Calculations on a (010) slab of orthorhombic Th5AsS4 (Immm, no. 71) with r2SCAN yield a surface energy of 0.85 J/m2.
Calculations on trigonal tellurium with r2SCAN+rVV10 yield a lattice thermal conductivity along the a axis at room temperature from the Boltzmann transport equation with r2SCAN of 1.18 W/m·K, a κ_lat,b (300 K, BTE, r2SCAN) of 1.18 W/m·K, a c-axis lattice thermal conductivity at room temperature from the Boltzmann transport equation with r2SCAN of 2.50 W/m·K, a MFP below which phonons contribute 50% of κ_lat at room temperature (r²SCAN, BTE) of 22.7 nm, a direction-averaged phonon thermal conductivity of the isotopically pure crystal at room temperature from the Boltzmann transport equation with r2SCAN of 1.64 W/m·K and a four-phonon contribution to the total scattering rate of heat-carrying phonons at room temperature (BTE, r2SCAN) of 8.0 %. When it is measured, the thermal conductivity is 2 W/(m K) (single crystal, in the basal plane) and the thermal conductivity is 3 W/(m K) (300 K, bulk, along chains, approximate).
With r2SCAN+rVV10, we obtain for orthorhombic NbRhP (Pnma, no. 62) a cell volume per atom of 14.1 Å3/atom.
Calculations on Heusler ScAu2Al with r2SCAN, for the best-conducting or the mean polarisation (remark: above a zero of ε1 at 2.76 eV that is too damped to count) yield a lowest plasmon resonance energy (max-conductivity or avg. polarization) of 12.67 eV.
With Meep, on r2SCAN, we obtain for ZrNi4Pt (F-43m) (gap: HSE06) a mask-induced best-focus difference between two pitches of 10.5 nm and a photomask dense-line image contrast of 92.8 %.
With r2SCAN+rVV10, we obtain for ScPtBi (F-43m) an incompressibility of 114 GPa.
With r2SCAN+rVV10, we obtain for Ba2ZnP2 (Ibam) a cell volume per atom of 28.2 Å3/atom.
Calculations on monoclinic Gd5Y3O12 (C2, no. 5) with r2SCAN, with HSE06's ε∞ yield a maximum piezoelectric voltage constant g33 of 1.5 mV m/N, a maximum electromechanical coupling coefficient k_t² of 0.0 %, a maximum thickness-shear mode (TSM) coupling k² of 0.0 % and a maximum energy harvesting figure of merit e31,f²/ε of 0.0 GPa.
With r2SCAN, we obtain for the (010) surface of MgSn2Bi2 (Cmc21) a surface energy of 0.18 J/m2.
Calculations on orthorhombic Th2Hg3Sn3 (Pmmm, no. 47) (spin-orbit: if heavy) with the bands' velocities (r2SCAN, with PBEsol's spin-orbit correction) yield a ħω_p (r²SCAN) of 4.98 eV.
Calculations on orthorhombic CuAlSeS (I212121, no. 24) with Boltzmann equation in r2SCAN yield a relative coherence contribution to the lattice thermal conductivity at room temperature (BTE, r2SCAN) of 2.39 %, a ratio of largest to smallest principal lattice thermal conductivity at room temperature from the phonon Boltzmann equation at the r²SCAN level of 1.04, a minimum over directions of the lattice thermal conductivity κl at room temperature from r2SCAN Boltzmann transport of 5.00 W/m·K, an average relative linewidth ⟨Γ/ω⟩ at room temperature from the r2SCAN phonon Boltzmann equation of 2.73 % and a κl,avg (300 K, phonon BTE, r2SCAN) of 5.10 W/m·K.
With r2SCAN, we obtain for a (110) slab of cubic Rb3BiO3 (P213, no. 198) a surface energy of 0.30 J/m2.
With r2SCAN+rVV10, we obtain for monoclinic Tl2PbZrSe4 (C2/c, no. 15) a total magnetic moment per atom of 0.00 μB/atom.
Calculations on cubic Ga7AlAs8 (F-43m, no. 216) with HSE06 yield a cell volume per atom of 22.9 Å3/atom.
With r2SCAN, we obtain for monoclinic HfTi5C5 (C2/m, no. 12) a twice the first moment of the Eliashberg function α²F(ω) in r2SCAN of 776 meV² and a logarithmic average phonon frequency ω_log of 42.4 meV.
With HSE06, we obtain for orthorhombic Gd3AsO7 (Pnma, no. 62) a calculated lowest direct bandgap of 4.54 eV.
Calculations on orthorhombic Y2TiO5 with HSE06 yield a lattice thermal conductivity along the a axis at room temperature from the Boltzmann transport equation with HSE06 of 5.78 W/m·K, a lattice thermal conductivity along the b axis at room temperature from the Boltzmann transport equation with HSE06 of 9.77 W/m·K, a phonon thermal conductivity along c at room temperature from Boltzmann transport calculations with the HSE06 hybrid functional of 6.25 W/m·K, a phonon MFP at 50% of cumulative κL at room temperature from the HSE06 Boltzmann transport equation of 54.0 nm, an average isotopically pure lattice thermal conductivity at room temperature (BTE, HSE06) of 7.29 W/m·K and a Γ_4ph/Γ_total of heat-carrying modes (300 K, BTE, HSE06) of 2.9 %.
With r2SCAN with the coupling to phonons, we obtain for Ti2Mo2C3 (C2/m) a r2SCAN electronic specific heat coefficient γ, including any spin-orbit correction of 7.62 mJ/(mol K²).
Calculations on a (10-11) slab of hexagonal NaCaBi (P-62m, no. 189) with r2SCAN yield a surface energy of 0.52 J/m2.
Calculations on CdGeO3 ilmenite (R-3) with HSE06 yield a formation energy from the elements of -1.48 eV per atom.
Calculations on Heusler ScNi2Al with r2SCAN, at 300 K with vibrations yield a phonon-corrected volume V at room temperature from the r2SCAN meta-GGA of 13.72 Å3/atom.
Calculations on cubic cesium sodium indium chloride (Fm-3m, no. 225) with DD-r2SCANH with spin-orbit coupling yield a calculated E_gap of 6.49 eV. Experimentally, Cs2NaInCl6 (Fm-3m) has an optical gap of 4.9 eV (powder, UV-vis absorption).
Calculations on LiMnVF6 (P42nm) with HSE06 yield a calculated E_gap of 3.69 eV.
Calculations on orthorhombic Cu2SnSe2S (Cmc21, no. 36) with r2SCAN yield a MFP below which phonons contribute 50% of κ_lat at room temperature (r²SCAN, BTE) of 234.8 nm and a four-phonon contribution to the total scattering rate of heat-carrying phonons at room temperature (BTE, r2SCAN) of 17.8 %.
Calculations on NiTa2O6 (P42/mnm) (temperature: 300) with Boltzmann equation in the hybrid HSE06 yield a HSE06-BTE average phonon linewidth normalized by frequency at room temperature of 3.50 % and a HSE06 BTE fraction of phonon thermal conductivity arising from intermode tunneling at room temperature of 9.00 %.
With r2SCAN, we obtain for orthorhombic Ti2B3 (Cmcm, no. 63) a shear modulus of elasticity of 236 GPa and an elastic modulus of 534 GPa.
Calculations on a (100) slab of tetragonal NdRhGe3 (I4mm, no. 107) with r2SCAN yield a workfunction of 4.11 eV.
Calculations on Hf4ZnN2 (Cmcm) with r2SCAN+rVV10 yield a plasma frequency anisotropy ωp,mid/ωp,max along the principal axes of 0.65, an integrated solar absorptance A_sol of an optically flat surface of 48 %, a visible light transmission (VLT) at 10 nm film thickness of 28 %, a plasmonic quality factor −ε1/ε2 at 633 nm of 0.00, a R(633 nm) of 48 % and a reflectance difference between polarizations at 633 nm of 4 points.
Calculations on monoclinic BiInO2 (P21/m, no. 11) (element: O) with HSE06, with a core hole yield a HSE06 site-to-site O 1s BE range (max − min) of 0.61 eV.
With r2SCAN's bands fitted to HSE06's (with spin-orbit coupling), we obtain for antiperovskite Ca3SbN an input bandgap (HSE06+SOC) of 0.97 eV.
Calculations on tetragonal Pd2AgGa (P4/mmm, no. 123) with r2SCAN yield an incompressibility of 145 GPa.
With r2SCAN, we obtain for a (010) slab of orthorhombic Cs6Ni5F16 (Cmce, no. 64) a VBM depth below vacuum of 4.50 eV.